Simulation summary

DFT-PBEsol predicts that fluorite-type PtSn2 (Fm-3m) has an atomic volume of 22 Å³ per atom. In experiments on PtSn2 (Fm-3m), the volume is 22.19 Å³/atom (diffraction).